We ran vdW-DF2 on VAu4 (space group I4/m) (spins up-up-down) and found that its DOS near EF (about ±0.4 eV) is 0.718 states/eV per atom, its spin polarisation in the vicinity of the Fermi level is 22.88 %, its maximum site-projected spin moment is 1.963 μ_B and its energy relative to the ferromagnetically initialized solution is -26.20 meV per V atom. Experimentally, VAu4 (I4/m) has an ordered moment of 1 μB (for V, pulsed-field magnetization).
We ran DD-RSH-CAM on Lu2SeO5 (space group Aem2, #39) and found that its calculated Eg^dir is 6.010 eV.
When Li2SnGeS4 (space group Cm, #8) (-1% (100) biaxial strain) is calculated with hybrid DFT (HSE06), the mean atomic volume is 21 Å3/atom.
When Ge2TeSe (space group P4/mmm, #123) (uniaxially strained by +1% along [110]) is calculated with r2SCAN+rVV10, the elastic strain energy is 1.224 meV per atom and the σ_uniaxial (tensile > 0) is 1.725 GPa.
We ran r2SCAN+D3(BJ) on SbO2IF8 (space group P2_1/c, #14) and found that its calculated density is 4.380 g/cm^3, its average distance from each atom to its closest neighbor is 1.839 Å, its lattice parameter β (conventional cell) is 101.0 °, its shortest F nearest-neighbour distance is 1.825 Å and its maximum first-shell bond length around fluorine is 1.875 Å.
When K3SF (space group Pm-3m) is calculated with DFT-LDA, the mean atomic volume is 23 Å3/atom.
We ran vdW-DF3-opt2 on HfScIr2 (space group P4_2/mmc, #131) (uniaxial ε_[100] = +3.6%, ε⊥ = 0) (remark: doubtful: the cells may differ in a second way, such as a distortion that only some of them made, so their differences needn't come from the stated change) and found that its DOS near EF (about ±0.4 eV) is 0.699 states/eV per atom.
When LaCu3Al2 (space group P6/mmm, #191) is calculated with vdW-DF-cx, the E_form is -0.3 eV atom⁻¹.